| Compound | Space group | expt. | Theory | Volume [Å³/atom] |
|---|---|---|---|---|
| CsGeI3 | Cmc21 | CsGeI3 (R3m): volume = 42.79 Å³/atom (293 K, diffraction) | r2SCAN+rVV10 | 42 |